Computed values

| compound | symmetry | case | experiment | theory | remark | result |
|---|---|---|---|---|---|---|
| Mg3H4O5 | P-3m1 | under uniaxial strain of -1% in the [1-100] direction | - | r²SCAN+D3(BJ) | - | electron effective mass 0.46 electron masses |
| GaAlN2 | P3m1 | - | - | SevenNet-0 (machine-learned potential) | without LO-TO splitting | highest zone-center phonon 660 cm⁻¹ |
| wurtzite GaP | - | - | GaP (F-43m): volume = 20.24 Å³/atom (diffraction) | PET-MAD-S 1.6+D3(BJ) (machine-learned potential) | - | volume 20 Å³ per atom |
| ScAlN2 | P2/m | - | - | PBEsol | - | hole mass (harmonic mean over directions) 0.425 m_e |
| TiAl | P-6m2 | under an applied pressure of 12 GPa | - | SevenNet-0 (machine-learned potential) | - | volume 15 Å³ per atom |
| PbCdSe2 | P3m1 | - | - | LDA | - | computed smallest direct gap 1.500 eV |
| ScGe2TaO6 | Amm2 | - | - | r²SCAN | - | hole mass (harmonic mean over directions) 0.848 m_e |
| MnZnCl2Br2 | C2/m | - | - | rVV10 | - | volume 25 Å³ per atom |
| YbC6 | P63/mmc | -2.25% biaxial strain in the (0001) plane, other dimensions held | - | PBEsol | - | mean distance to the nearest neighbour 1.578 Å; shortest distance from Yb to its first shell of neighbours 2.596 Å; longest distance from Yb to its first shell of neighbours 2.596 Å |
| LiIn | Pm-3m | - | - | PW91 | - | density of states within about 0.2 eV of the Fermi level 0.317 states/eV per atom; mean Fermi velocity 12.16 10⁵ m/s |
| Co3Pt2Si10 | I4/mmm | - | - | r²SCAN | - | volume 14 Å³ per atom |
| Pt2NCl | P42 | +1% equibiaxial strain in (001) | - | PET-OMat-S (machine-learned potential) | - | volume 22 Å³ per atom |